DFT results

Ca3B2N3 (space group Cmmm) / r2SCAN meta-GGA / ρ 2.81 g/cm³ / energy relative to competing phases 236 meV per atom / E_coh 5.07 eV/atom / DOS at the Fermi level 0.19 per eV per atom
trigonal Ta2B3Se (space group P-3m1) / DFT (PBE) / E_form -0.71 eV/atom
B3 beryllium telluride / HSE06 hybrid DFT / average volume per atom 22.4 A^3/atom
β-mercuric iodate / r2SCAN+rVV10 / computed band gap Eg 2.95 eV
orthorhombic La2Pd3Ge4 (space group Cmcm) / a learned potential, quasi-harmonic to first order, on a structure that the potential relaxed and DFT didn't / linear thermal expansion coefficient αc at 300 K calculated with a machine learning interatomic potential 12.4 ppm/K
Suzuki phase Li6MgBr8 / r2SCAN meta-GGA / static k value 12.1
defect chalcopyrite HgAl2S4 / r2SCAN+rVV10 / electron band mass 0.29 m_e
monoclinic RbSbP2S6 (space group P21) / r2SCAN meta-GGA / clamped-ion dielectric permittivity ε(∞) 5.57
KAgV2O6 (space group C2/c) / r2SCAN+rVV10 / E_form -2.23 eV/atom
AgCrSe2 (space group R3m) / r2SCAN meta-GGA / net magnetization 0.00 μB per atom [observed: saturation moment per atom = 0.7 μB (hexagonal delafossite-type, polar R3m, single crystal, in a saturating field, pulsed-field magnetization)]
Ac3Ir (space group C2/m) / r2SCAN meta-GGA / average volume per atom 41.9 A^3/atom
monoclinic NaSbP2Se6 (space group P21/c) / G0W0 from r2SCAN (with r2SCAN's spin-orbit coupling added) / computed spin-orbit-corrected G0W0 minimum direct gap 2.44 eV / computed minimum direct gap minus fundamental gap from G0W0 with spin-orbit coupling 0.02 eV